Simulation summary

PBE gives body-centered cubic Mg (remark: doubtful) a mean Fermi velocity of 11.71 10⁵ m/s and an energy relative to the P63/mmc structure of 15.29 meV/atom. MEAM (force field) gives MnFe2CoNi8 [No. 25] a lowest optical phonon at the zone centre (negative if imaginary) of 101.8 cm⁻¹. PBE+D3(BJ) predicts that α-SnO ((100) in-plane biaxial strain of -0.8%) (remark: without LO-TO splitting) has a top optical phonon of 452 cm⁻¹. r2SCAN gives Ga4Sb3N [No. 215] a volume of 23.6 Å³ per atom. revPBE predicts that half-Heusler TiCoSb [No. 216] ((111) in-plane biaxial strain of -1%) has a volume of 17.1 Å³ per atom. EAM (force field) gives CoPt [No. 221] a volume of 12.4 Å³ per atom. In the lab, CoPt (P4/mmm) shows a volume of 13.34 Å³/atom (diffraction). PBEsol predicts that Ba2NbSnO6 [No. 87] has a density of states within about 0.2 eV of the Fermi level of 0.185 states/eV per atom. SevenNet-l3i5 (machine-learned potential) gives TaNbNi6 [No. 25] (under biaxial strain of +1.5% in the (100) plane, other dimensions fixed) an energy relative to the unstrained cell of 7.875 meV/atom and a mean in-plane stress, positive in tension of 6.527 GPa.